DFT results

Al₃O₈PbSiTl (Pc, No. 7) by DFT (r2SCAN) => average volume per atom 14.5 Å³ per atom
ordered Mg₀.₈Hg₀.₂S (R3m, No. 160) by DFT (r2SCAN) => average volume per atom 23.3 Å³ per atom
AlCdInP₄Si (Pc, No. 7) by HSEsol => average volume per atom 21.6 Å³ per atom
Cl₃I (Pnma, No. 62) by HSE06+D3 => average volume per atom 28.4 Å³ per atom [experiment: Cl3I (P-1): volume 30.47 Å³/atom (diffraction)]